Within DFT (r2SCAN), CuVS3 (Pnma) is found to have a shear modulus of 25 GPa and a Young's modulus of 64 GPa.
Within hybrid DFT (HSE06), LN (P-3) is found to have a volume of 11.6 Å³/atom. Experiment gives LiNbO3 (R3c) a volume of 10.62 Å³/atom (diffraction).
Within DD-r2SCANH with spin-orbit coupling, K2PdBr3F (Amm2) is found to have an excess of the least direct gap over the band gap by DD-r2SCANH of 0.00 eV.
Within DFT (PBE), potassium fluoborate (F-43m) is found to have a magnetic moment of 0.00 μB/atom.
Within DFT (r2SCAN), TmMnGe (P4/nmm) (remark: 4f moments left out) is found to have a largest atomic moment of 3.70 μB, a magnetisation of 0.00 T, a size of the spin polarisation at Fermi level of 0.0 % and a lead of parallel spins over the best other order of -81 meV per magnetic atom.
CsLuCdTe$_{3}$ (Cmcm) was studied in hybrid DFT (HSE06), where its computed least direct gap equals 2.27 eV.
Cu$_{2}$Zn$_{2}$Ga$_{3}$P$_{5}$ (I-4m2) was studied in DFT (r2SCAN), where its density equals 4.85 g/cm³, its energy above competing phases equals 133 meV/atom and its cohesive energy equals 3.25 eV/atom.
Within r2SCAN+rVV10, Cs$_{2}$LiSbS$_{4}$ (I-42m) is found to have a formation energy of -1.04 eV/atom.
CsNi$_{3}$Sn$_{5}$ (R-3m) was studied in DFT (r2SCAN), where its density equals 5.63 g/cm³, its energy above competing phases equals 105 meV/atom, its cohesive energy equals 3.58 eV/atom and its states at Fermi level equals 0.55 per eV per atom.
Fe$_{2}$(SO$_{4}$)$_{2}$(OH)·H$_{2}$O (P1) was studied in r2SCAN+U, where its volume equals 10.4 Å³/atom.
Within HSEsol, Cu$_{2}$SiS$_{3}$ (Cmc2$_{1}$) is found to have a volume of 17.2 Å³/atom.
NbNi$_{2}$ (Immm) was studied in DFT (r2SCAN), where its density equals 9.08 g/cm³, its cohesive energy equals 5.46 eV/atom and its states at Fermi level equals 0.69 per eV per atom.